SevenNet-l3i5+D3(BJ) (machine-learned potential) predicts that orthorhombic LiTiNO [#59] has a G_VRH of 97.47 GPa, a Hill-averaged Young's modulus of 240.3 GPa, an isotropic Poisson ratio (VRH) of 0.233, a speed of sound (longitudinal, polycrystalline) of 8.425 km s⁻¹, an aggregate shear-wave velocity VS of 4.971 km s⁻¹ and an elastic Debye temperature θD of 790.5 K.
SevenNet-l3i5 (machine-learned potential) predicts that cubic strontium hafnium fluoride SrHfF6 [#225] has a G_VRH of 17.22 GPa, a Hill-averaged Young's modulus of 46.25 GPa, an elastic stiffness constant C11 of 123.4 GPa, an elastic stiffness constant C12 of 11.92 GPa, an elastic stiffness constant C44 of 5.62 GPa and an isotropic Poisson ratio (VRH) of 0.343.
MACE-MPA-0 (machine-learned potential) gives monoclinic lutetium tantalum selenide LuTaSe4 [#13] a G_VRH of 12.94 GPa, a Hill-averaged Young's modulus of 35.88 GPa, an isotropic Poisson ratio (VRH) of 0.387, a speed of sound (longitudinal, polycrystalline) of 3.031 km s⁻¹, an aggregate shear-wave velocity VS of 1.302 km s⁻¹ and an elastic Debye temperature θD of 151.1 K.
PET-OMAD-S (machine-learned potential) predicts that trigonal Sc2O2Te [#164] has a G_VRH of 58.29 GPa, a Hill-averaged Young's modulus of 150.9 GPa, an elastic stiffness constant C11 of 186.1 GPa, an elastic stiffness constant C12 of 93.03 GPa, an elastic stiffness constant C13 of 82.95 GPa and an elastic stiffness constant C33 of 211.9 GPa.
SevenNet-0 (machine-learned potential) gives Mo3Rh2Pt [P4/mmm] a G_VRH of 55.45 GPa, a Hill-averaged Young's modulus of 156.2 GPa, an elastic stiffness constant C11 of 404.4 GPa, an elastic stiffness constant C12 of 172.2 GPa, an elastic stiffness constant C13 of 264.4 GPa and an elastic stiffness constant C33 of 361.4 GPa.
LDA gives rhombohedral SnSb2S2Te2 [#160] a G_VRH of 25.93 GPa, a Hill-averaged Young's modulus of 65.38 GPa, an elastic stiffness constant C11 of 95.86 GPa, an elastic stiffness constant C12 of 30.59 GPa, an elastic stiffness constant C13 of 30.61 GPa and an elastic stiffness constant C33 of 51.91 GPa.
MACE-MPA-0 (machine-learned potential) predicts that Ti4O2PSe [P-6m2] has a G_VRH of 73.02 GPa, a Hill-averaged Young's modulus of 195.3 GPa, an elastic stiffness constant C11 of 268.1 GPa, an elastic stiffness constant C12 of 146.9 GPa, an elastic stiffness constant C13 of 171.7 GPa and an elastic stiffness constant C33 of 293.6 GPa.
PET-OMat-S (machine-learned potential) predicts that orthorhombic La-Rh-Pd compound La2RhPd [#38] has a G_VRH of 16.71 GPa, a Hill-averaged Young's modulus of 46.38 GPa, an isotropic Poisson ratio (VRH) of 0.387, a speed of sound (longitudinal, polycrystalline) of 3.343 km s⁻¹, an aggregate shear-wave velocity VS of 1.433 km s⁻¹ and an elastic Debye temperature θD of 165.2 K.
PET-MAD-S 1.6 (machine-learned potential) predicts that BaCa2PSb [P4mm] has a G_VRH of 16.19 GPa, a Hill-averaged Young's modulus of 40.99 GPa, an elastic stiffness constant C11 of 63.72 GPa, an elastic stiffness constant C12 of 10.00 GPa, an elastic stiffness constant C13 of 19.57 GPa and an elastic stiffness constant C33 of 39.67 GPa.
SevenNet-0 (machine-learned potential) gives BaSrAg2Se3 [Cm] a G_VRH of 13.37 GPa, a Hill-averaged Young's modulus of 35.75 GPa, a frequency of the highest optical mode at Γ in the computed cell of 150.4 cm-1, an energy of mixing ΔE_mix (reference states: Ba2Ag2Se3 and Sr2Ag2Se3, both in space group C2/m) of 7.073 meV/atom, an isotropic Poisson ratio (VRH) of 0.337 and a speed of sound (longitudinal, polycrystalline) of 3.069 km s⁻¹.
PBEsol predicts that monoclinic Rb4HCl2Br [#10] has a G_VRH of 7.69 GPa, a Hill-averaged Young's modulus of 19.59 GPa, an isotropic Poisson ratio (VRH) of 0.274, a speed of sound (longitudinal, polycrystalline) of 2.898 km s⁻¹ and an aggregate shear-wave velocity VS of 1.618 km s⁻¹.
PET-OMat-S (machine-learned potential) gives orthorhombic barium gold tin selenide BaAu2SnSe4 [#23] a G_VRH of 7.83 GPa, a Hill-averaged Young's modulus of 21.25 GPa, an isotropic Poisson ratio (VRH) of 0.357, a speed of sound (longitudinal, polycrystalline) of 2.318 km s⁻¹, an aggregate shear-wave velocity VS of 1.093 km s⁻¹ and an elastic Debye temperature θD of 117.1 K.
PET-MAD-S 1.6 (machine-learned potential) gives orthorhombic tantalum molybdenum nitride TaMoN2 [#31] a G_VRH of 72.03 GPa, a Hill-averaged Young's modulus of 197.3 GPa, an isotropic Poisson ratio (VRH) of 0.369, a speed of sound (longitudinal, polycrystalline) of 5.838 km s⁻¹, an aggregate shear-wave velocity VS of 2.656 km s⁻¹ and an elastic Debye temperature θD of 385.2 K.
When SrCO3 (Pnma) is measured, the longitudinal speed of sound is 5.3 km/s (isotropic average from Brillouin elastic constants) and the transverse speed of sound is 2.8 km/s (isotropic average from Brillouin elastic constants). When SrCO3 (strontianite (aragonite type), Pnma) is measured, the shear modulus is 32 GPa (single crystal, 298 K, aggregate from single-crystal stiffnesses, Brillouin spectroscopy). PBEsol gives orthorhombic SrCO3 [#40] a G_VRH of 18.27 GPa, a Hill-averaged Young's modulus of 48.36 GPa, an isotropic Poisson ratio (VRH) of 0.324, a speed of sound (longitudinal, polycrystalline) of 4.478 km s⁻¹ and an aggregate shear-wave velocity VS of 2.286 km s⁻¹.
r2SCAN+rVV10 predicts that trigonal Mo3SSe5 [#156] has a G_VRH of 30.27 GPa, a Hill-averaged Young's modulus of 74.42 GPa, an elastic stiffness constant C11 of 165.0 GPa, an elastic stiffness constant C12 of 5.41 GPa, an elastic stiffness constant C13 of 25.61 GPa and an elastic stiffness constant C33 of 41.02 GPa.
In the lab, CsI (CsCl type, Pm-3m) at ambient pressure shows a C44 of 6.29 GPa (single crystal, 298 K). In the lab, CsI (Pm-3m) at ambient pressure shows a Young's modulus of 18 GPa, a C11 of 24.6 GPa (300 K) and a Poisson's ratio of 0.265 (isotropic value compiled from measured elastic data). In the lab, CsI (cubic, Pm-3m) at ambient pressure shows a shear modulus of 7.1 GPa (polycrystal, 293 K) and a C12 of 6.6 GPa (single crystal, 298 K). PET-OMAD-S (machine-learned potential) predicts that CsCl-type CsI [#221] (at 1 GPa) has a G_VRH of 9.81 GPa, a Hill-averaged Young's modulus of 24.58 GPa, an elastic stiffness constant C11 of 28.95 GPa, an elastic stiffness constant C12 of 10.39 GPa, an elastic stiffness constant C44 of 10.18 GPa and an isotropic Poisson ratio (VRH) of 0.253.